Calculated properties

## TaW (Cmme)
SCAN results
DOS near E_F (about ±0.2 eV): 0.649 states/eV per atom
average v_F: 6.072 10⁵ m/s

## AsAuO6Sr2 (C2/m), +1.5% isotropic strain within the (010) plane
LMBJ results
remark: doubtful
hole effective mass (harmonic mean over directions): 3.522 mₑ

## GaInO3 (P2/m)
WC results
calculated minimum direct band gap: 0.613 eV
measured: GaInO3 (β-Ga2O3 type, C2/m): band gap = 3.3 eV (approximate)

## hexagonal cadmium(II) sulfide
hybrid DFT (HSE06) results
lattice parameter along the a axis: 4.173 Å
c: 6.780 Å
volumetric mass density: 4.693 g/cc
mean distance to the closest neighbouring atom: 2.550 Å
shortest S–neighbor distance in the first coordination shell: 2.550 Å
maximum distance from S to its first-shell neighbors: 2.556 Å
measured: a = 4.135, c = 6.749 Å (wurtzite, from (10-10) surface unit mesh, LEED intensity analysis), density = 4.82 g/cm³ (hexagonal, 298 K)

## AlAu (P21/m)
DFT (r2SCAN) results
DOS near E_F (about ±0.2 eV): 0.217 states/eV per atom

## BaCr2O5 (Pmmn)
HSEsol results
calculated bandgap energy: 2.69 eV

## Cd3HgS2Se2 (R3m)
DFT (LDA) results
remark: doubtful: it includes the strain energy of another functional's geometry
E_f: -0.51 eV per atom

## Li2TlAsS4 (I-42m), +1.5% biaxial strain in the (100) plane
DFT (r2SCAN) results
cell volume per atom: 23.0 Å3/atom

## AsAuCa (P4/nmm)
DFT (r2SCAN) results
DOS near E_F (about ±0.2 eV): 0.071 states/eV per atom

## ordered TiIn0.8Ga0.2 (P4/mmm)
DFT (PBEsol) results
DOS near E_F (about ±0.2 eV): 0.826 states/eV per atom

## ordered In0.75Ga0.25As (R-3m)
MACE-MPA-0 (machine-learned potential) results
cell volume per atom: 22.3 Å3/atom

## alpha-bismuth trioxide, +2% strain along [100], no Poisson relaxation
DFT (r2SCAN) results
electron band mass: 0.86 mₑ

## C16H11BrO (P21/c), at 0.5 gigapascals
r²SCAN+D3(BJ) results
cell volume per atom: 9.9 Å3/atom
measured: C16H11BrO (P21/c) at ambient pressure: volume = 10.64 Å³/atom (153 K, diffraction)

## Pb4S7Sn3 (Imm2), -4.5% uniaxial deformation along [100]
PET-OMat-S (machine-learned potential) results
E_strained − E_unstrained: 8.509 meV/atom
uniaxial normal stress (compression negative): -2.252 GPa

## Ga3NP2 (P3m1)
DFT (PBEsol) results
E_f: -0.25 eV per atom

## O8P2Pd3 (P-1)
DFT (PBEsol) results
cell volume per atom: 13.8 Å3/atom

## Fe6N2Si (P-31m), at 15 gigapascals
hybrid DFT (HSE06) results
largest local magnetic moment (spin contribution): 2.196 Bohr magnetons

## ordered Hf0.5Zr0.5O2 (Cmmm)
DFT (PBEsol) results
remark: doubtful
electron band mass: 0.84 mₑ

## GeMgSe3Zn (P3m1)
DFT (r2SCAN) results
remark: doubtful: the gap is so narrow that the bands may be inverted
hole effective mass (harmonic mean over directions): 0.529 mₑ

## EuSrTi2O6 (I-42m), at 2 GPa
DFT (r2SCAN) results
total magnetic moment per atom: 0.69 μB/atom

## Ta3WB3 (R3m), at 12 GPa
DFT (PBEsol) results
cell volume per atom: 12.1 Å3/atom

## MgSbSe3 (R-3)
SevenNet-0+D3(BJ) (machine-learned potential) results
cell volume per atom: 25.6 Å3/atom

## CsNiRhCl6 (P-31m), +1.5% shear strain between [11-20] and [1-100]
hybrid DFT (HSE06) results
total magnetic moment per atom: 0.22 μB/atom

## TlMnF3 (Pm-3m), -2% uniaxial strain along [001]
mBJ results
remark: doubtful
hole effective mass (harmonic mean over directions): 4.638 mₑ